DFT results

Crystal, Space group, System, Method, Remark, Result, experimental value
Ag2CdSnS2Se2, Fmm2, -, PET-OMat-S (machine-learned potential), -, lowest optical phonon frequency at Γ (imaginary shown as negative) 35.18 cm⁻¹, -
TiRe, Pm-3m, -, DFT-PBEsol, -, volume 14.7 Å3/atom, volume = 14.95 Å³/atom (diffraction)
Hg2Zn3S3Te2, R3m, at the lattice parameters of Cd2Zn3S3Te2, DFT-PBEsol, -, lowest optical phonon frequency at Γ (imaginary shown as negative) 15.07 cm⁻¹, -
LaRh2Si2N, I4/mmm, "ε_biax = +4.5% in the (100) plane, all other strains zero", DFT-PBEsol, -, calculated E_g 0.00 eV, -
BaCuAlSi2, I-4m2, +0.8% uniaxial strain along [001], SevenNet-l3i5 (machine-learned potential), -, lowest optical phonon frequency at Γ (imaginary shown as negative) 59.44 cm⁻¹, -
MgZn5Se6, P3m1, -, evGW@r²SCAN, -, calculated lowest direct bandgap 3.143 eV, -
TlGaAlP3, P3m1, -, r²SCAN+D3(BJ), -, calculated lowest direct bandgap 0.971 eV, -
Fe3Si, Fm-3m, -, MVS, -, calculated E_g 0.00 eV, "band gap = 0 eV (metallic, no gap)"
Ni3InSn2, P6/mmm, -3% biaxial strain in the (0001) plane, DFT (r2SCAN), -, volume 16.3 Å3/atom, -
Mg2BeHg3Se3Te3, Cm, -, TASK, -, CBM effective mass 0.13 m0, -
PdNiO2, R-3m, (0001) in-plane biaxial strain of -0.5%, DFT-PBEsol, without LO-TO splitting, ω_max(Γ) 624 cm⁻¹, -
ZnYSn2, I4/mmm, -, PET-OMat-S (machine-learned potential), -, C44 37.12 GPa; ν_VRH 0.248; v_L (polycrystal) 3.960 km/s; polycrystalline shear wave velocity 2.294 km/s; Debye temperature (elastic) 264.3 K, -
CdZnS2, Pmn2_1, -, DFT (r2SCAN), -, volume 22.3 Å3/atom, -
BaInGe, C2/m, -, DFT (r2SCAN), doubtful, λ_e-ph 0.137; average distance an electron travels between collisions at 300 K 17.25 nm, -
BaFeRhP2, I-4m2, -, TPSS, -, volume 18.7 Å3/atom, -
HfTi3Si2C6, P3m1, (0001) in-plane biaxial strain of +0.75%, DFT (LDA), -, volume 12.3 Å3/atom, -